formula, space group, case, lab value, method, remark, atomic volume [Å³/atom]
cubic In₂Se (indium(I) selenide), Pn3̄m, -, -, r2SCAN, -, 51
Ag5In4, I4/mmm, -, -, PBEsol, -, 19
tetragonal Ti₂Ni₄SnGa, P4/mmm, -, -, HSEsol, -, 13
orthorhombic MgAg₂GeTe₄, Ama2, -, -, HSE06, -, 32
trigonal Al₂Ga₂N₃As, P3m1, -2.4% [0001] uniaxial strain, -, r2SCAN, -, 13
BaCaHgP2, P1, P1 order with 64% unlike pairs, -, r2SCAN, -, 27
tetragonal NaCaIrH₆, P4/nmm, +0.8% isotropic strain within the (001) plane, -, MS-B86bl, -, 11
trigonal Mg₂Hg₄SSe₅, P3m1, -2% isotropic strain within the (0001) plane, -, r2SCAN, -, 27
monoclinic ZrWS₃Se, Pm, -, -, r2SCAN+rVV10, -, 21
NiAs-type niobium monosulfide, P6₃/mmc, -2.25% [112̄0] uniaxial strain, unstrained NbS (P63/mmc): volume 15.42 Å³/atom (diffraction), MACE-MPA-0 (machine-learned potential), -, 16
Sc6HfGeN, F-43m, -, -, PET-OMat-S (machine-learned potential), -, 20
FeCo3Ni3, P63/m, -, -, PBEsol, -, 10
PSF3, Pmn21, at 4 GPa, -, SevenNet-0+D3(BJ) (machine-learned potential), -, 14
orthorhombic Pb₂SnNb₃O₉, Cmmm, -, -, r2SCAN, -, 13
C20H8O2, P21/c, -, -, rVV10, -, 9
tetragonal V₄Mo₃Mn, P4/mmm, -, -, r2SCAN, -, 14
Mg7Ga, P-6m2, -, -, MACE-MPA-0 (machine-learned potential), -, 22
hexagonal WMo₃Se₈, P6̄m2, -3% isotropic strain within the (0001) plane, -, r2SCAN+D3(BJ), -, 20
monoclinic Ge₂Nb₂O₇, C2/m, -, -, MACE-MPA-0 (machine-learned potential), -, 16
orthorhombic CuAlSSe, I2₁2₁2₁, +3% isotropic strain within the (010) plane, -, HSE06, -, 21
Ir3NiGe4, Pm, -, -, MACE-MPA-0 (machine-learned potential), -, 15
Sb4N6S, Pnnm, -, -, r2SCAN, -, 21
HgAl2Te4, P-42m, -, -, SCAN0, -, 32
W2Mo2SSe7, P3m1, +1.5% biaxial strain in the (0001) plane, -, GFN1-xTB (tight binding), doubtful: it relaxed to a cell whose proportions differ from the given one's by over 8%, 20
tetragonal Ca₂SnPbAsP, P4mm, +1% isotropic strain within the (001) plane, -, HSE06, -, 28
orthorhombic Cr₂Ir₃Pt₃, Fmmm, -, -, PBEsol, -, 14
rhombohedral Mg₃N₂ (magnesium nitride), R3̄c, -, -, vdW-DF-cx, -, 12
La2YBiTe2, Imm2, -2.4% uniaxial strain along [001], -, HSE06, -, 33
tetragonal Mg₄RuAg₃, P4/mmm, -, -, r2SCAN, -, 17
tetragonal Ir₂Pt₂Ni₃Al₇, P4/mmm, -, -, r2SCAN+rVV10, -, 13
hexagonal close-packed titanium, -, -, volume 17.66 Å³/atom (diffraction), PET-OMat-S (machine-learned potential), -, 17
rhombohedral SiCl₃, R3̄, -1.6% isotropic strain within the (0001) plane, -, optB88-vdW, -, 27